Computed values

stannite copper cadmium tin selenide [I-42m] was studied in r2SCAN, where its cell volume per atom equals 25 Å³ per atom. In the lab, it shows a volume of 24.26 Å³/atom (diffraction).
Within r2SCAN, a random alloy of Co2Fe0.75Mn0.25Al [Fm-3m] is found to have a cell volume per atom of 11 Å³ per atom.
Within r2SCAN, a chemically disordered alloy of Sn0.929Si0.071O2 [P42/mnm] is found to have a cell volume per atom of 12 Å³ per atom.
ordered Mg0.5Zn0.5O [R-3m] was studied in r2SCAN, where its cell volume per atom equals 10 Å³ per atom.
Within r2SCAN, a chemically disordered alloy of Sc0.75Y0.25VO4 [I41/amd] is found to have a cell volume per atom of 12 Å³ per atom.
Within r2SCAN, Zr4Fe4Si7 [I4/mmm] is found to have a cell volume per atom of 14 Å³ per atom. In experiments on Zr4Fe4Si7 (I4/mmm), the volume is 14.46 Å³/atom (diffraction).
Within r2SCAN+rVV10, diselenium pentoxide (Se2O5) [P21/c] is found to have a cell volume per atom of 15 Å³ per atom. As measured, Se2O5 (P21/c) has a volume of 15.85 Å³/atom (diffraction).
Within r2SCAN, a chemically disordered alloy of Ta2Ni0.5Si0.5 [I4/mcm] is found to have a cell volume per atom of 16 Å³ per atom.
A chemically disordered alloy of Cd0.625Ti0.375S [P63mc] was studied in r2SCAN+rVV10 (remark: The cell didn't keep the structure that is given, since its atoms moved up to 1.2 Å from their sites, so its values are those of a distorted form), where its cell volume per atom equals 23 Å³ per atom.
Within r2SCAN+rVV10, Cu2PS5 [P1] is found to have a cell volume per atom of 20 Å³ per atom.
Within r2SCAN, a chemically disordered alloy of CuAl0.75B0.25Se2 [I-42d] is found to have a cell volume per atom of 20 Å³ per atom.
A chemically disordered alloy of V0.5Nb1.5B3 [Cmcm] was studied in r2SCAN, where its cell volume per atom equals 10 Å³ per atom.
A chemically disordered alloy of Zr0.5Y0.5Si [Cmcm] was studied in r2SCAN, where its cell volume per atom equals 20 Å³ per atom.
Within r2SCAN, a chemically disordered alloy of Sc0.5Y0.5AlO3 [Pnma] is found to have a cell volume per atom of 10 Å³ per atom.
CoTeS [P3m1] was studied in r2SCAN+rVV10, where its cell volume per atom equals 19 Å³ per atom.
C11H16Ag4I4N4 [P2/c] was studied in r2SCAN+rVV10, where its cell volume per atom equals 13 Å³ per atom.